When ferroelectric lithium niobate (-1.2% uniaxial strain parallel to [0001]) is calculated with DFT-PBEsol, the lowest optical phonon at the zone centre (negative if imaginary) is 146.9 cm⁻¹, the mean lattice thermal conductivity at 300 K is 4.151 W/(m K), the lattice thermal conductivity across the c axis at 300 K is 3.690 W/(m K), the lattice thermal conductivity along the c axis at 300 K is 5.073 W/(m K) and the mean lattice thermal conductivity at 300 K with a single isotope of each element is 4.157 W/(m K). Experimentally, unstrained LiNbO3 (R3c) has a thermal conductivity of 4.434 W/(m K) (295 K), a thermal conductivity of 4.5 W/(m K) (single crystal, in the basal plane, 300 K) and a thermal conductivity of 4.4 W/(m K) (single crystal, along c, 300 K).
We ran DFT-PBEsol on Cs2SrSnTe4 (I-42m) (on the lattice of Rb2SrSnTe4) and found that its lowest optical phonon at the zone centre (negative if imaginary) is 37.38 cm⁻¹.